[DFT-PBE] Co₃RuSi₈ in C2/m, #12, at p = 10 GPa: unit-cell parameter a = 12.57 Å, unit cell dimension b = 3.744 Å, cell parameter along the c axis = 6.606 Å, density = 5.424 g/cm3, mean nearest-neighbour (NN) spacing = 2.291 Å, min. Ru–1NN distance = 2.400 Å
[DFT-PBEsol] NbSiC₂ in R3m, #160 (remark: without LO-TO splitting): highest phonon wavenumber at q = 0 (without LO–TO splitting) = 700 cm-1
[B3PW91] rock-salt CaS in Fm3̄m, #225, under +6.75% shear between [110] and [001]: calculated Eg (direct) = 4.968 eV [lab value: unstrained CaS (Fm-3m): smallest direct gap 5.34 eV]
[DFT-PBEsol] ordered Hf₀.₅Zr₀.₅O₂ in P4̄m2, #115, (100)-plane biaxial strain: +3%: V/N = 11.4 Å³/atom
[DFT-PBEsol] ordered Sn₀.₆Si₀.₄ in R3m, #160: E_f = 0.12 eV per atom
[DFT-PBEsol] Ti4Co7Si6 in Im-3m, on the lattice of Ti4Co7Ge6: calculated VBM–CBM gap = 0.00 eV
[GFN1-xTB (tight binding)] Pt₇Cu in Fm3̄m, #225, uniaxial ε_[110] = +1%, ε⊥ = 0: E(ε) − E(0) = 1.295 meV/atom, uniaxial stress (tension positive) = 1.816 GPa
[PW91] In6WO12 in R-3, -1% uniaxial strain along [1-100]: calculated Eg (direct) = 2.159 eV
[PET-OMat-S+D3(BJ) (machine-learned potential)] ZnHg₂Te₃ in C2, #5: bulk modulus = 34 GPa
[LAK] rock-salt TaC in Fm-3m, -2% uniaxial strain along [111]: DOS within ~0.2 eV of EF = 0.285 states/eV per atom, mean magnitude of the group velocity on the Fermi surface = 10.43 10⁵ m/s
[PET-OMAD-S (machine-learned potential)] Ge₂Si in P3m1, #156, uniaxial [112̄0] strain of -2%: E(ε) − E(0) = 3.413 meV/atom, uniaxial stress (tension positive) = -2.513 GPa
[DFT-PBEsol] cuprite Cu₂O, (111)-plane biaxial strain: +1.2%: V/N = 12.8 Å³/atom [lab value: unstrained Cu2O (Pn-3m): volume 12.97 Å³/atom (diffraction)]
[DFT-PBEsol] HgAu2N in P4/mmm: density = 11.50 g/cm3, mean nearest-neighbour (NN) spacing = 2.196 Å, unit-cell parameter a = 4.177 Å
[MACE-MPA-0 (machine-learned potential)] ordered Sn₀.₅Ge₀.₂₅Si₀.₂₅ in Pmm2, #25, uniaxial [001] strain of -0.5%: E(ε) − E(0) = 0.072 meV/atom, uniaxial stress (tension positive) = -0.170 GPa
[PET-OMat-S (machine-learned potential)] Y2CuO4 in I4/mmm: V/N = 12.6 Å³/atom
[DFT (LDA)] LiAlNb2O6 in Pmm2, at 8 GPa: DOS within ~0.2 eV of EF = 0.368 states/eV per atom
[SevenNet-l3i5 (machine-learned potential)] PtHfSi in Pnma, #62: V/N = 16.3 Å³/atom [lab value: volume 15.91 Å³/atom (diffraction)]
[HSE06@PBE] Hf3N4 in I-43d: calculated VBM–CBM gap = 2.99 eV [lab value: Hf3N4 (cubic Th3P4 type, I-43d): band gap 1.8 eV (nearly direct; spectroscopy combined with theory, soft X-ray spectroscopy)]
[MACE-MPA-0 (machine-learned potential)] CoRuSi₄ in R3̄m, #166 (remark: doubtful: it relaxed to a cell whose proportions differ from the given one's by over 8%; without LO-TO splitting): highest phonon wavenumber at q = 0 (without LO–TO splitting) = 334 cm-1
[DFT-PBEsol] rutile-type PdF₂: frequency of the lowest Γ-point optical mode (negative values denote imaginary frequencies) = -30.39 cm-1
[DFT-PBEsol] HfSiC2 in P63mc: E_f = -0.06 eV per atom
[DFT (r2SCAN)] ordered Si₀.₅Ge₀.₅ in C2/m, #12: calculated VBM–CBM gap = 0.67 eV [lab value: Si0.5Ge0.5 (alloy, amorphous): optical gap 1.43 eV (film, hydrogenated a-Si,Ge:H, about 50 at.% Ge, magnetron sputtered, Tauc plot)]
[PET-OMAD-S (machine-learned potential)] ScTe in Fm3̄m, #225: energy relative to the NiAs-type phase = 43.31 meV/atom
[rVV10] InB3P4 in Amm2: DOS within ~0.4 eV of EF = 0.104 states/eV per atom
[PBE0] ordered Ga₀.₅Al₀.₅As in F4̄3m, #216 (remark: doubtful: it includes the strain energy of another functional's geometry): energy relative to the ordered R3m structure = 0.016 meV/atom
[SevenNet-0 (machine-learned potential)] ordered W₀.₂₅Mo₀.₇₅N in P6̄m2, #187: c44 = 80.17 GPa, Poisson's ratio from the Hill-averaged bulk and shear moduli = 0.366, aggregate compressional wave velocity VP = 6.877 km s⁻¹, polycrystalline transverse sound velocity = 3.159 km s⁻¹, Debye temperature from elastic constants = 487.9 K
[PBEsol+SOC] zinc-blende GaN: calculated Eg (direct) = 1.600 eV [lab value: band gap 3.23 eV (β, 300 K, direct)]
[MS2] CrB-type YSi in Cmcm, #63, (100)-plane biaxial strain: +2.4%: calculated VBM–CBM gap = 0.00 eV [lab value: unstrained YSi (Cmcm): band gap 0 eV (metallic, no gap)]
[DFT (LDA)] TlO4Cl in F-43m, -1.5% biaxial strain in the (001) plane: V/N = 15.8 Å³/atom [lab value: unstrained TlO4Cl (F-43m): volume 18.36 Å³/atom (diffraction)]
[r2SCAN+D3(BJ)] ordered GaTe₀.₂₅Se₀.₂₅S₀.₅, 2D form, isotropic in-plane strain of +1%: harmonic average of the effective mass of holes over crystal directions = 0.220 m_e, E(ε) − E(0) = 1.755 meV/atom, average in-plane stress σ2D (+ tensile, − compressive) = 0.944 N/m
[DFT-PBE] AlBN₂ in P3m1, #156: V/N = 8.4 Å³/atom
[PET-OMAD-S (machine-learned potential)] TaNbSb2 in Cm: frequency of the lowest Γ-point optical mode (negative values denote imaginary frequencies) = 75.84 cm-1